Calculated properties

Mg2ZnO3 in P-3m1, -0.5% biaxial strain in the (11-20) plane / optB88-vdW / electron effective mass: 0.30 m_e
Ta6NbC7 in Immm / PET-OMat-S (machine-learned potential) / shear modulus (Hill average): 176.3 GPa / Young's modulus (Hill average): 445.5 GPa / Poisson's ratio (Hill average): 0.264 / longitudinal speed of sound in a polycrystal: 6.423 km/s / transverse speed of sound in a polycrystal: 3.639 km/s / elastic Debye temperature: 537.7 K
delafossite cuprous aluminate in R-3m, rhombohedral / SevenNet-0 (machine-learned potential) / shear modulus (Hill average): 70.27 GPa / Young's modulus (Hill average): 184.4 GPa / elastic constant C11: 252.0 GPa / elastic constant C12: 73.59 GPa / elastic constant C13: 90.39 GPa / elastic constant C33: 556.1 GPa
monoclinic LaYNb2O8 in C2, monoclinic / SevenNet-l3i5 (machine-learned potential) / bulk modulus: 110 GPa
cubic AlCNi3 in Pm-3m, cubic / GGA-PBEsol / volume: 10.4 Å³/atom
cubic Hf3ZrN4 in Pm-3m, cubic / r²SCAN / formation energy: -1.90 eV/atom
hexagonal Co2Ni2SiGe in P-6m2, hexagonal / PET-OMat-S (machine-learned potential) / formation energy: -0.30 eV/atom
rock-salt silver chloride in Fm-3m, cubic, +1.5% [001] uniaxial strain / GGA-PBE / theoretical smallest direct gap: 2.990 eV [expt.: unstrained AgCl (Fm-3m): smallest direct gap = 5.15 eV (single crystal, direct transition at zone centre)]
beta-Si3N4 in P63/m, started as P63/m / PBE+D3(BJ) / volume: 10.4 Å³/atom [expt.: volume = 10.39 Å³/atom (200 K, diffraction)]
orthorhombic silver copper sulfide (AgCuS) in Pnma, orthorhombic / GGA-PBE / hole mass (harmonic mean over directions): 0.509 m_e
hexagonal CdSnTe2 in P-6m2, hexagonal / rVV10 / density of states within about 0.2 eV of the Fermi level: 0.351 states/eV per atom
trigonal TaMoSSe3 in P3m1, trigonal, (0001) plane strained biaxially by +1% / LDA / density of states within about 0.2 eV of the Fermi level: 0.453 states/eV per atom
monoclinic ScGaO3 in C2/m, monoclinic / SevenNet-0 (machine-learned potential) (remark: without LO-TO splitting) / highest zone-center phonon: 689 cm-1
4H-GeC in P63mc / HSE / theoretical band gap: 3.13 eV
orthorhombic Li5PS4Cl2 in Amm2, orthorhombic, -1.5% [010] uniaxial strain / HSE / theoretical band gap: 3.90 eV
triclinic vanadium(V) oxide (V2O5) in P-1, triclinic / r²SCAN+D3(BJ)-ATM / shear modulus (Hill average): 22.39 GPa / Young's modulus (Hill average): 60.05 GPa / energy relative to the Pmmn structure: 29.51 meV/atom
orthorhombic Al4P3As in Pmm2, orthorhombic / vdW-DF-C09 (remark: doubtful: it includes the strain energy of another functional's geometry) / energy relative to the Amm2 order: -0.726 meV/atom
Ba2PCl in R-3m, +1.6% uniaxial strain along [11-20] / GGA-PBEsol (remark: doubtful) / mean electronic relative permittivity: 5.890 / long-wavelength refractive index (mean over directions): 2.427
trigonal KTlCl2 in P-3m1, trigonal / GGA-PBE / elastic constant C13: 16.80 GPa / elastic constant C33: 41.37 GPa / elastic constant C44: 11.77 GPa / Poisson's ratio (Hill average): 0.335 / longitudinal speed of sound in a polycrystal: 2.856 km/s / transverse speed of sound in a polycrystal: 1.424 km/s
hexagonal lithium peroxide in P63/mmc, hexagonal, (0001) plane strained biaxially by -0.75% / PBE0@PBE / theoretical band gap: 5.19 eV [expt.: unstrained LiO (P63/mmc): optical gap = 3.0 eV (powder, 295 K, UV/Vis diffuse reflectance)]
tetragonal Ba3Sn2 in P43212, tetragonal / r²SCAN / theoretical smallest direct gap: 0.793 eV
WReS4 in P21/m, at 3 GPa / rev-vdW-DF2 / volume: 17.3 Å³/atom
orthorhombic Ga2AlPAs2 in Imm2, orthorhombic, (001) plane strained biaxially by +0.5% / mBJ / theoretical smallest direct gap: 2.012 eV
cubic SiGe7 in P-43m, cubic, (110) plane strained biaxially by +1% / Tersoff (force field) (remark: without LO-TO splitting) / highest zone-center phonon: 407 cm-1
hexagonal ErV in P-6m2, hexagonal / PET-OMat-S (machine-learned potential) (remark: doubtful: it relaxed to a cell whose proportions differ from the given one's by over 8%) / elastic constant C11: 55.62 GPa / elastic constant C12: 63.75 GPa / elastic constant C13: 44.39 GPa / elastic constant C33: 97.81 GPa / elastic constant C44: 19.70 GPa
orthorhombic VNbO4 in Cmmm, orthorhombic / GGA-PBE / density of states within about 0.2 eV of the Fermi level: 0.593 states/eV per atom / largest spin moment on one atom: 1.598 μB / energy relative to the Pc structure: 18.38 meV/atom
rhombohedral CuBiTe2 in R3m, rhombohedral, external pressure of 1 GPa / GGA-PBE / density of states within about 0.2 eV of the Fermi level: 0.346 states/eV per atom
trigonal MnCoNi in P3m1, trigonal, (0001) plane strained biaxially by +1.5% / GGA-PBEsol (remark: doubtful) / energy relative to the unstrained cell: 7.681 meV/atom
tetragonal Cs2AuPBr6 in P4/mmm, tetragonal / PET-OMAD-S (machine-learned potential) / bulk modulus: 27 GPa
BiSbSeTe2, sheet / TPSS (remark: doubtful: it includes the strain energy of another functional's geometry) / formation energy: -0.26 eV/atom
hexagonal Co4GePt in P-6m2, hexagonal, constrained to the Co4GeSi lattice / GGA-PBE / density of states within about 0.2 eV of the Fermi level: 1.118 states/eV per atom / spin polarisation near the Fermi level: -47.07 % / largest spin moment on one atom: 1.522 μB
monoclinic GeSn2N4 in P21/m, monoclinic / LDA (remark: doubtful) / hole mass (harmonic mean over directions): 3.706 m_e